Y5S4 (space group R-3m) | r²SCAN | bulk modulus 84 GPa
Sc6BiSb2As3 (space group C2/m) | r²SCAN | bulk modulus 79 GPa
Sc6CO2N3 (space group C2/m) | r²SCAN | bulk modulus 198 GPa
ScGeMoO6 (space group P42nm) | r2SCAN+U | bulk modulus 233 GPa
vanadium borate (space group P21/m) | r2SCAN+U | bulk modulus 175 GPa
Hf6ON (space group R-3) | r²SCAN | bulk modulus 159 GPa
BiVO3 (space group P21/c) | r2SCAN+U | bulk modulus 179 GPa [measured: BiVO3 (Pm-3m): bulk modulus 165 GPa (synchrotron powder XRD on decompression in a diamond anvil cell)]
Bi2Ge2Te5 (space group R3m) | r2SCAN+rVV10 | bulk modulus 31 GPa